Computed values

Calculations on the (11-20) surface plane of MgB (R-3m) (4.7 Å thin film) with HISS (remark: doubtful: it includes the strain energy of another functional's geometry) yield a surface energy of 1.79 J/m2.
With PBEsol, we obtain for BiZr (P213) a Poisson's ratio (Hill average) of 0.275, a longitudinal speed of sound in a polycrystal of 4.065 km/s, a transverse speed of sound in a polycrystal of 2.264 km/s and an elastic Debye temperature of 261.0 K.
With r²SCAN, we obtain for the (10-10) surface plane of AlMo4Nb2Ti (R-3m) (3.9 Å thin film) a mean distance to the nearest neighbour of 2.480 Å, a distance between the film's outermost nuclei of 3.156 Å and a shortest distance between two atoms of 2.283 Å.
Calculations on the (010) surface plane of WNb (Cmmm) (11.3 Å thin film) with PBEsol yield a density of states within about 0.2 eV of the Fermi level of 0.806 states/eV per atom.
Calculations on a neutral radium vacancy (V_Ra) in ThRaN2 (P63/mmc) (periodic cell with 32 atoms) with r²SCAN yield a mean outward shift of the defect site's first shell of neighbours of 0.178 Å and a largest shift of a host atom of 0.181 Å.
With HSE06, we obtain for Ru substituting for Rh in ScRhCu2 (P4/mmm) (1 in 8) a substitution energy of 0.95 eV.
Calculations on Ti6NO (P-31c) with LDA yield a density of states within about 0.4 eV of the Fermi level of 0.757 states/eV per atom.
Calculations on the (100) surface of Hf6C3N2O (C2/m) (13.7 Å film) with LDA yield a density of states within about 0.2 eV of the Fermi level of 0.237 states/eV per atom.
With PBEsol+DMFT, we obtain for a neutral silver vacancy (V_Ag) in AgCo4Nb (F-43m) (periodic cell with 24 atoms) a largest lasting moment of a d shell in the paramagnet of 0.561 μB and a largest instantaneous moment of a d shell of 1.775 μB.
Calculations on the (010) surface of Mn2Co3Si (Cmmm) (6.0 Å film) with r²SCAN yield a magnetic moment of 1.83 μB/atom.
In experiments on VLaO4 (monoclinic monazite, P21/c), the band gap is 3.5 eV (powder). Calculations on zircon-type VLaO4 with DD-PBE0 yield a calculated widest gap near the Fermi level of 5.402 eV and a calculated gap between filled and empty levels of 5.402 eV.
Calculations on the (110) surface of RhCoZnSn (F-43m) (8.6 Å film) with LDA yield a density of states within about 0.2 eV of the Fermi level of 0.735 states/eV per atom, a spin polarisation near the Fermi level of -3.75 % and a largest spin moment on one atom of 0.065 μB.
Calculations on V3NbO10 (Pm) with HSE06 yield a calculated widest gap near the Fermi level of 3.328 eV and a calculated gap between filled and empty levels of 3.328 eV.
With optB88-vdW, we obtain for AgMgBaGe2 (I-4m2) a density of states within about 0.4 eV of the Fermi level of 0.268 states/eV per atom.
Calculations on nitrogen-site phosphorus (P_N) (next to 1 Cr) in CrZr2LaN4 (P21/m) (substitution level 1/16) with HSE06 (remark: doubtful) yield a substitution energy of -0.73 eV.
With r²SCAN, we obtain for the (100) surface plane of VAg2KO4 (I-42m) (11.6 Å thin film) a surface energy of 0.42 J/m2.